Computed values

Task: estimate the DFT (r2SCAN) result for LaCoNiP2 (space group I-4m2) (+1% biaxial strain in the (001) plane).
Answer: density of states within about 0.2 eV of the Fermi energy 0.418 states/eV per atom, electron spin polarization in an energy window around EF 6.95 %, maximum local spin moment 1.268 μB, E_strained − E_unstrained 1.610 meV per atom and mean in-plane stress σ∥ (positive = tensile) 1.638 GPa

Task: estimate the HSE06+D3(BJ) result for Ti3SeS5 (space group P31m).
Answer: VRH shear modulus G 40.16 GPa, Young's modulus E in the Hill approximation 95.10 GPa, highest Gamma-point phonon wavenumber of the calculated cell 406.9 cm⁻¹, energy of mixing ΔE_mix (reference states: TiSe2 and TiS2, both in space group P-3m1) 1.477 meV per atom and VRH Poisson's ratio 0.184

Q: What does MACE-MPA-0 (machine-learned potential) give for SrPt2SiAl (space group I-4m2) (remark: without LO-TO splitting)?
A: The highest Γ-point phonon frequency is 293 cm⁻¹.

Task: estimate the DFT (PBEsol) result for MnTiBa2Se6 (space group P-3m1) (+0.75% biaxial strain in the (0001) plane) (remark: not the ground state).
Answer: lowest zone-center optical phonon frequency (negative if imaginary) -43.78 cm⁻¹

Task: estimate the DFT (PBEsol) result for PtTe (space group P63/mmc).
Answer: density of states within about 0.2 eV of the Fermi energy 0.563 states/eV per atom and mean carrier speed at the Fermi energy 6.526 10⁵ m/s

Q: What does DFT-LDA give for PbCdSSe (space group P-6m2)?
A: The hole effective mass (harmonic mean over directions) is 0.327 m₀, the VRH shear modulus G is 18.29 GPa, the Young's modulus E in the Hill approximation is 50.52 GPa, the elastic stiffness coefficient c11 is 92.34 GPa and the elastic stiffness coefficient c12 is 55.83 GPa.

Q: What does PBEsol0 give for K2RbCsOI2 (space group I4mm)?
A: The calculated E_gap is 3.16 eV.

Task: estimate the PET-MAD-S 1.6 (machine-learned potential) result for Ti4PdPt3Ge4 (space group P-43m) (remark: without LO-TO splitting).
Answer: highest Γ-point phonon frequency 284 cm⁻¹

Task: estimate the DFT (PBEsol) result for K4Au4SeS3 (space group Pm).
Answer: VRH shear modulus G 4.77 GPa, Young's modulus E in the Hill approximation 12.73 GPa, highest Gamma-point phonon wavenumber of the calculated cell 339.1 cm⁻¹, energy of mixing ΔE_mix (reference states: KAuS and KAuSe, both in space group Pnma) 0.910 meV per atom, VRH Poisson's ratio 0.334 and longitudinal sound velocity vl (polycrystalline) 1.962 km s⁻¹

Q: What does r2SCAN+rVV10+SOC give for Sn4HfS10 (space group C2/m)?
A: The calculated Eg^dir is 1.510 eV.

Task: estimate the MACE-MPA-0+D3(BJ) (machine-learned potential) result for AlCdAsS (space group R3m) (remark: without LO-TO splitting).
Answer: highest Γ-point phonon frequency 387 cm⁻¹

Task: estimate the DFT (PBEsol) result for Ba2AlTaO6 (barium aluminum tantalate) (space group P4/mmm) (remark: doubtful).
Answer: CBM effective mass 0.41 m₀

Task: estimate the GW (G0W0@HSE06) result for calcium metagermanate perovskite (space group Pnma) (-1.5% biaxial strain in the (100) plane).
Answer: calculated Eg^dir 5.394 eV

Task: estimate the DFT (PBEsol) result for In2Ru2LaC (space group P4/mmm).
Answer: V/N 17.9 Å^3/atom

Task: estimate the PET-MAD-S 1.6 (machine-learned potential) result for wurtzite cadmium selenide (space group P63mc) (+0.75% uniaxial strain along [11-20]).
Answer: E_strained − E_unstrained 0.221 meV per atom and uniaxial stress σ (positive in tension) 0.340 GPa

Q: What does DFT (r2SCAN) give for Ni2HfSi2 (space group I4/mmm)?
A: The V/N is 13.3 Å^3/atom.

Task: estimate the DFT-LDA result for PbSnGe3Si3 (space group Pm).
Answer: V/N 24.4 Å^3/atom

Task: estimate the PET-OMat-S (machine-learned potential) result for Pt3Co (space group C2/m) (+1.2% biaxial strain in the (001) plane).
Answer: V/N 14.8 Å^3/atom
Experiment gives unstrained Pt3Co (Pm-3m) a volume of 14.06 Å³/atom (diffraction).

Q: What does DFT (r2SCAN) give for SnHf2Sb3 (space group P-4m2)?
A: The a is 4.060 Å, the c-axis lattice parameter is 8.662 Å, the theoretical density is 9.781 g/cm3, the nearest-neighbor distance averaged over all atoms is 2.965 Å, the distance from tin to the closest atom in its first coordination shell is 2.871 Å and the longest Sn–X distance (X = first-shell neighbor) is 3.071 Å.

Task: estimate the DFT (PBEsol) result for InK2RbCl4 (space group P2/m) (remark: doubtful).
Answer: hole effective mass (harmonic mean over directions) 2.767 m₀

Q: What does HSEsol give for MoZr3 (space group Imma)?
A: The calculated E_gap is 0.00 eV.

Q: What does r2SCAN+D4 give for AlInPSb (space group Pmm2)?
A: The V/N is 26.9 Å^3/atom.

Task: estimate the DFT (PBEsol) result for Y4CNS2 (space group P2/m).
Answer: compression modulus 122 GPa

Q: What does DFT (r2SCAN) give for HgMg3O4 (space group Pmmm)?
A: The V/N is 10.8 Å^3/atom.

Q: What does N12 give for IrPdLaGe2 (space group I-4m2)?
A: The density of states within about 0.2 eV of the Fermi energy is 0.809 states/eV per atom.

Q: What does PET-OMat-S (machine-learned potential) give for AlZn3 (space group Pm-3m) (remark: without LO-TO splitting)?
A: The highest Γ-point phonon frequency is 219 cm⁻¹.

Task: estimate the revM11 result for SnO2 (stannic oxide) (space group Pa-3) (on the lattice of PbO2).
Answer: calculated Eg^dir 6.101 eV
In experiments on unstrained SnO2 (rutile, P42/mnm), the band gap is 3.7 eV.

Task: estimate the SOGGA result for Mg3GeO (space group Pm-3m).
Answer: VRH shear modulus G 62.42 GPa, Young's modulus E in the Hill approximation 149.6 GPa, elastic stiffness coefficient c11 165.0 GPa, elastic stiffness coefficient c12 41.56 GPa, elastic stiffness coefficient c44 62.89 GPa and VRH Poisson's ratio 0.199

Q: What does DFT (PBEsol) give for cubic manganese hexafluorozirconate?
A: The V/N is 17.3 Å^3/atom.

Task: estimate the DSH result for CsFr3Br4I4 (space group Amm2).
Answer: calculated Eg^dir 3.500 eV

Q: What does DFT (PBEsol) give for Al2GaScN4 (space group P4mm) (at 6 GPa) (remark: without LO-TO splitting)?
A: The highest Γ-point phonon frequency is 762 cm⁻¹.

Q: What does DFT (PBEsol) give for pyrite-type MgSe2 (space group Pa-3)?
A: The formation energy per atom is -0.84 eV atom⁻¹.